First-principles data

Q: What does HSE06 give for Ti2SnGeO8 [Cmmm]?
A: The calculated bandgap is 3.14 eV.

Q: What does PBEsol give for the strontium gold copper germanide SrAuCuGe2 [I-4m2] (under biaxial strain of +0.75% in the (001) plane)?
A: The calculated bandgap is 0.00 eV.

Q: What does HSE06 give for zinc-blende CdSe?
A: The calculated bandgap is 1.51 eV.
Experimentally, it has a band gap of 1.7 eV (zincblende, 300 K).

Task: estimate the PBEsol result for Ruddlesden-Popper Ba2ZrO4 [I4/mmm] (-4.5% biaxial strain in the (001) plane, other dimensions held).
Answer: calculated bandgap 3.26 eV

Q: What does HSE06 give for CdZn3O2S2 [C2]?
A: The calculated bandgap is 2.12 eV.

Q: What does SG4 give for B20 CoSi (uniaxial strain ∥ [110]: +2.4%)?
A: The calculated bandgap is 0.00 eV.

Task: estimate the PBEsol result for PbSnSSe [P2/m].
Answer: calculated bandgap 0.00 eV

Task: estimate the HSE06 result for Au2Rb5CsC8N8 [P1].
Answer: calculated bandgap 5.63 eV

Task: estimate the HSEsol result for InAlB2PAs3 [Cm].
Answer: calculated bandgap 0.79 eV

Q: What does B1WC give for the cesium gold chloride Cs2AuCl [R-3m]?
A: The calculated bandgap is 3.70 eV.

Q: What does LDA+SOC give for intermetallic Sc3Pt2Zn [P4/mmm]?
A: The calculated bandgap is 0.00 eV.

Task: estimate the HSEsol+SOC result for TiNiSi4 [C2/m].
Answer: calculated bandgap 0.00 eV

Task: estimate the SCAN0 result for Zn2MgSeTe2 [P3m1] (uniaxial strain ∥ [0001]: +2.4%).
Answer: calculated bandgap 2.24 eV

Q: What does WC give for cubic LuH2?
A: The calculated bandgap is 0.00 eV.
Experiment gives it a band gap of 0 eV (a metal, no gap).

Q: What does r²SCAN0 give for the strontium lead selenide SrPbSe2 [P4/mmm]?
A: The calculated bandgap is 2.18 eV.

Task: estimate the M05-2X result for the potassium aluminum silicide KAlSi [P63/mmc].
Answer: calculated bandgap 2.53 eV

Q: What does HISS+SOC give for LiAg2AsTe4 [I-4]?
A: The calculated bandgap is 0.70 eV.

Q: What does r²SCAN+SOC give for the cesium vanadium telluride CsVTe3 [C2221] (cell parameters taken from CsVSe3)?
A: The calculated bandgap is 0.00 eV.

Task: estimate the r²SCAN+rVV10 result for CrBiScCuO6 [Cm].
Answer: calculated bandgap 0.00 eV

Q: What does r²SCAN+rVV10 give for LaAsO4 [I41/amd]?
A: The calculated bandgap is 4.87 eV.

Q: What does HSE06 give for the indium sulfide InS [Pnnm] (under biaxial strain of +0.5% in the (001) plane)?
A: The calculated bandgap is 2.20 eV.
Measurements on unstrained InS (Pnnm) find a band gap of 1.9 eV (single crystal, 300 K, optical measurements).

Q: What does HSE06+D3(BJ) give for MoW3S3Se5 [P3m1]?
A: The calculated bandgap is 1.12 eV.

Q: What does HSE06 give for LiMgLaPd2 [I-4m2] (+1.6% uniaxial strain along [100], other dimensions held)?
A: The calculated bandgap is 0.00 eV.

Task: estimate the DD-r²SCANH result for ScInAl2N4 [P-4m2] (at 2.5 GPa).
Answer: calculated bandgap 3.61 eV

Q: What does r2SCAN give for Y4ZnAl [P4/mmm]?
A: The calculated bandgap is 0.00 eV.

Q: What does r2SCAN give for InGaBAlP4 [Pm] (uniaxial strain ∥ [001]: -1.2%)?
A: The calculated bandgap is 0.80 eV.

Task: estimate the r²SCAN0 result for Ca2Ba2As2O [I4/mmm].
Answer: calculated bandgap 2.01 eV

Q: What does OFR2 give for the niobium chromium nitride NbCrN [P4/nmm] (+2% [001] uniaxial strain, lateral dimensions fixed)?
A: The calculated bandgap is 0.00 eV.

Task: estimate the TASK result for orthorhombic SnCd2O4 (applied [001]–[010] shear of +1.2%).
Answer: calculated bandgap 2.01 eV

Q: What does HISS give for wurtzite InAs [P63mc] (uniaxial strain ∥ [11-20]: -1%)?
A: The calculated bandgap is 0.84 eV.
When InAs (wurtzite, P63mc) is measured, the band gap is 0.48 eV (nanostructure, 10 K, polarized photocurrent spectroscopy).

Task: estimate the HSE12 result for GaGe2P [I-42d].
Answer: calculated bandgap 1.28 eV

Task: estimate the HSE06 result for the yttrium tantalum niobium oxide Y2TaNbO8 [C2].
Answer: calculated bandgap 5.26 eV